Computed values

- indium gallium oxide InGaO3 (R3c): PET-OMAD-S (machine-learned potential) volume 11.1 Å³/atom [observed: InGaO3 (P63/mmc): volume 11.42 Å³/atom (diffraction)]